First-principles data

crystal & symmetry & system & theory & remark & result & experiment \\
\hline
orthorhombic AlTaO4 & Cmc21 & under +2.25% shear between [001] and [010] & PBEsol & doubtful & directionally averaged hole effective mass (harmonic mean) 1.258 m₀ & - \\
trigonal CsSbP2O8 & P-3 & - & PBEsol & - & calculated minimum vertical band gap 3.291 eV & - \\
β-Ga2O3 & C2/m & - & PBE & without LO-TO splitting & highest Γ-point phonon frequency 710 cm⁻¹ & highest zone-centre phonon 772 cm⁻¹ (β, 298 K, Ag(10), highest Raman-active mode) \\
rhombohedral LiGaO2 & R-3m & in the unit cell of LiInO2 & PBEsol & - & calculated electronic band gap 2.16 eV & unstrained LiGaO2 (orthorhombic, Pna21): band gap 5.6 eV \\
cubic Cu2Se & Pn-3m & - & GW (G₀W₀@PBE) & - & calculated electronic band gap 2.19 eV & Cu2Se (phase not stated): band gap 1.23 eV \\
wurtzite AlSb & P63mc & +1.2% biaxial strain in the (11-20) plane & PBE & - & softest optical mode frequency at q = 0 (negative if unstable) 49.03 cm⁻¹ & - \\
trigonal NbWSSe3 & P3m1 & - & r²SCAN+D3(BJ) & - & lattice parameter a 3.347 Å; lattice constant c 12.73 Å; density 7.334 g/cm^3; mean nearest-neighbor separation 2.520 Å; shortest Nb–neighbor distance in the first coordination shell 2.457 Å; d_max from Nb to its first coordination shell 2.588 Å & - \\
fluorite-type SrCl2 & Fm-3m & -2% biaxial strain in the (001) plane & HSE06+D3(BJ)-ATM & - & calculated minimum vertical band gap 6.704 eV & unstrained SrCl2 (Fm-3m): band gap 7.5 eV (Cl K and L2) \\
trigonal Ti2Mo2SeTe7 & P3m1 & - & rev-vdW-DF2 & - & atomic volume 25.7 Å³/atom & - \\
orthorhombic Na2MgSe2 & Ibam & under uniaxial strain of +2.4% in the [001] direction & PBEsol+D3(BJ) & - & atomic volume 24.0 Å³/atom & - \\
monoclinic Cu2PbO2 & C2/c & under biaxial strain of -2.25% in the (001) plane & PBE & - & effective mass of electrons 0.41 m₀ & - \\
trigonal ordered AlSe0.25S0.75 & P3m1 & - & PBE+D3(BJ) & - & calculated electronic band gap 1.29 eV & - \\